Within r2SCAN+U, AlWO4 (011) (Pmn2_1, orthorhombic) (remark: may be polar) is found to have a specific surface energy of 1.12 J m-2.
ScSe (P63/mmc) was studied in GGA-PBEsol, where its density equals 5.18 g/cm³, its energy relative to competing phases equals 32 meV per atom and its total density of states (TDOS) at EF equals 0.69 per eV per atom.
PbSn2O6 (Pbcn, orthorhombic) was studied in r²SCAN, where its bulk modulus K equals 171 GPa.
Within r²SCAN, the (001) surface of LiFePtO4 (Imma) is found to have a specific surface energy of 1.25 J m-2.
wolframite-type FeVO4 (P2/c) was studied in HSE06, on the structure from r2SCAN+U, of the electrons alone, at long wavelengths, where its refractive index anisotropy (Δn) equals 0.365 and its index of refraction equals 2.663.
KGaGeAs2 (R3m) was studied in r2SCAN+rVV10, where its volume per atom equals 25.0 Å³/atom.
CaYInTe3 (P3m1, trigonal) was studied in r²SCAN, where its volume per atom equals 34.2 Å³/atom.
Within GGA-PBEsol, MgSi8C8 (P-6m2) is found to have a ΔEf of -0.22 eV/atom.
lithium metavanadate (LiVO3) (R3c, rhombohedral) was studied in r²SCAN, where its ε_elec from r2SCAN equals 5.46.
LaThAsO2 (P3m1, trigonal) (temperature: 300) was studied in Boltzmann equation in PET-MAD, on a structure that the potential relaxed and DFT didn't, where its average phonon thermal conductivity at 300 K from Boltzmann transport with an ML potential equals 6.45 W m⁻¹ K⁻¹, its phonon thermal conductivity in the direction of highest conductivity at 300 K from Boltzmann transport calculations with an ML potential equals 6.52 W m⁻¹ K⁻¹, its phonon thermal conductivity κph in the direction where it is lowest, from the Boltzmann equation with an ML potential at 300 K equals 6.32 W m⁻¹ K⁻¹, its lattice thermal conductivity anisotropy ratio κ_max/κ_min at 300 K (BTE, machine-learned potential) equals 1.03, its isotopically pure mean κL at 300 K (MLIP, BTE) equals 6.46 W m⁻¹ K⁻¹ and its phonon ⟨Γ/ω⟩ at 300 K (MLIP, BTE) equals 1.93 %.
LiInSn2 (311) (P4/mmm, tetragonal) was studied in r²SCAN (remark: perhaps lowered by a distortion), where its specific surface energy equals 0.34 J m-2.
Within r²SCAN, Rb2ZrAs2 (P-4m2) is found to have a clamped-ion dielectric permittivity ε(∞) of 7.67.
Within r²SCAN, ScZr2B6 (P6/mmm) is found to have a calculated electronic band gap of 0.00 eV.
Within r²SCAN, the (100) surface of Ni8BeGe3 (Pm) (no spin) is found to have a specific surface energy of 1.81 J m-2.
GaBCH3F3 (0001) (P-3m1, trigonal) was studied in r2SCAN+D4, where its IP equals 7.22 eV.
A (001) slab of magnesium gallate (MgGa2O4) (Pnma, orthorhombic) was studied in r²SCAN, where its IP equals 7.14 eV.
ZnBe2Te3 (Cmc2_1, orthorhombic) was studied in HSE06, where its calculated electronic band gap equals 2.74 eV.
Within r²SCAN, CdIn2GeN4 (Pc) is found to have a volume per atom of 14.3 Å³/atom.
In the lab, CuNbO3 (C2/m) shows a smallest direct gap of 2.09 eV (powder, diffuse reflectance). CuNbO3 (C2/m, monoclinic) was studied in r2SCAN+U, where its calculated Eg^dir equals 1.77 eV.
Within HSE06, Al9O12(NO2)F2 (P-1, triclinic) is found to have a calculated Eg^dir of 4.65 eV.
Within r²SCAN, KMo4O6 (P4/mbm) is found to have a volume per atom of 12.2 Å³/atom.
copper(II) tantalate (CuTa2O6) (P2_1/c, monoclinic) was studied in HSE06, where its Raman scattering efficiency of the strongest peak above 50 cm⁻¹ (HSE06) equals 163.2 10⁻⁹ per cm and steradian, its HSE06 Raman efficiency summed over all non-longitudinal modes above 50 cm⁻¹ equals 921.8 10⁻⁹ per cm and steradian, its fraction of the total integrated Raman intensity in the strongest peak (HSE06) equals 18 % and its frequency of the highest optical mode at Γ calculated with the HSE06 hybrid functional, neglecting LO–TO splitting equals 917 1/cm.
Within full matrix elements in PBEsol, on HSE06's bands, Si11As4 (F-43m, cubic) (carriers: both) is found to have a μn computed using full matrix elements of 1000 cm²/Vs and a hole mobility calculated with full matrix elements of 120 cm²/Vs.
NaTlBi2 (P-3m1, trigonal) was studied in r2SCAN+rVV10, where its magnetization M equals 0.00 μB per atom.